Computed values

DFT (PBE) run on HgAs2O6 (No. 162) (remark: doubtful) finished: mean electronic relative permittivity = 5.166, long-wavelength refractive index (mean over directions) = 2.273
r2SCAN meta-GGA run on WCr2Si6 (001) (No. 21), 19.2 Å film (remark: doubtful) finished: calculated band gap = 0.00 eV
DFT (PBE) run on HgTe (100) (No. 119), 11.8 Å film finished: calculated band gap = 0.00 eV [measured: bulk HgTe (F-43m): band gap 0 eV (a semimetal, at an unstated temperature)]
DFT (PBEsol) run on ZrNCl, substitutional Br impurity at the Cl site in a sheet, 1 in 8 finished: lattice constant a = 3.518 Å, lattice constant b = 4.111 Å, height between the outermost atoms = 5.784 Å, mean distance from the doped site to its 2 nearest neighbours = 2.741 Å, change in area per atom = 0.205 %
DFT (PBE) run on Mg2CdZnO4 (No. 8), substitutional In impurity at the Mg site (site 2 of 2), 1 in 8 finished: lattice constant a = 12.36 Å, lattice constant b = 3.394 Å, lattice constant c = 5.912 Å, mean distance from the doped site to its 4 nearest neighbours = 2.130 Å, change in volume per atom = 2.453 %
PET-OMAD-S (machine-learned potential) run on PdTaNbSe6 (No. 8) (remark: doubtful: it includes the strain energy of another functional's geometry) finished: energy of formation = -0.69 eV per atom
PET-OMat-S (machine-learned potential) run on MgMn6Sn3Ge3 (No. 187) finished: shear modulus (Hill average) = 51.64 GPa, Young's modulus (Hill average) = 131.0 GPa, highest zone-centre vibration of the computed cell = 295.4 cm⁻¹, energy of mixing from MgMn6Sn6 and MgMn6Ge6 in the P6/mmm structure = 56.32 meV/atom, Poisson's ratio (Hill average) = 0.269, longitudinal speed of sound in a polycrystal = 4.713 km/s
optB88-vdW run on RuNbO4 (No. 65) finished: density of states within about 0.4 eV of the Fermi level = 0.624 states/eV per atom, largest spin moment on one atom = 0.002 μB
DFT (PBEsol) run on HfNbC2 (No. 166), neutral O interstitial, 28-atom cell, from the pure elements finished: defect formation energy = 1.22 eV
DFT-LDA run on β-Si3N4 (P63/m), (0001) surface, 4.4 Å film finished: ionization potential = 6.10 eV
DFT-LDA run on SrSi, thin film exposing the (100) face, about 9 Å thick finished: work function = 3.36 eV
DFT (PBE) run on SnSi3Ge4 (No. 38), under -2.4% of biaxial strain in the (010) plane ({110} on the underlying cubic axes) finished: lattice constant a = 3.969 Å, lattice constant b = 8.234 Å, lattice constant c = 11.26 Å
DFT (PBEsol) run on NiCu3 (C2/m) finished: volume = 11.0 Å³ per atom
MACE-MPA-0 (machine-learned potential) run on LaCu2 (P6/mmm), Na substituting for La, 1 in 12 finished: substitution energy = 1.64 eV
PBE+D3(BJ) run on WMoS3Se (No. 156), substitutional As impurity at the Se site, 1 in 4 finished: lattice constant a = 3.188 Å, lattice constant c = 12.13 Å, mean distance from the doped site to its 3 nearest neighbours = 2.544 Å, change in volume per atom = -0.745 %
DFT (PBEsol) run on CsBC7 (No. 38), neutral O interstitial, 36-atom cell, from the pure elements (remark: doubtful) finished: defect formation energy = 0.50 eV
rev-vdW-DF2 run on alpha-GeSe (Pnma), sheet, 1 layer finished: ionization potential = 4.67 eV [measured: GeSe (orthorhombic (GeS-type, Pnma)): ionisation energy 5.47 eV (photoemission)]
DFT (PBE) run on beta-Ge3N4 (0001), 4.6 Å film (remark: doubtful: it includes the strain energy of another functional's geometry) finished: surface energy = 1.97 J/m²
DFT-LDA run on cubic perovskite CsCdBr3 (Pm-3m) finished: mean electron mass = 0.13 electron masses
PET-MAD-S 1.6 (machine-learned potential) run on GeSi2 (11-20) (No. 156), 3.9 Å film, hydrogen-capped finished: surface energy relative to the bulk and H2 molecules = 0.282 J/m²
SCAN run on CuBiOTe (P4/nmm), Sb substituting for Te, 1 in 8 (remark: doubtful: it includes the strain energy of another functional's geometry) finished: substitution energy = 0.62 eV
HSEsol run on Al3GaTe2SeS (P3m1) (remark: doubtful: it includes the strain energy of another functional's geometry) finished: energy of mixing from Ga4Te2SeS and Al4Te2SeS in the P3m1 structure = -23.04 meV/atom
DFT (PBEsol) run on MoCoSi (No. 216) (remark: without LO-TO splitting) finished: top optical phonon = 334 cm⁻¹
DFT (PBE) run on Al2NP (R-3m) finished: density of states within about 0.4 eV of the Fermi level = 0.203 states/eV per atom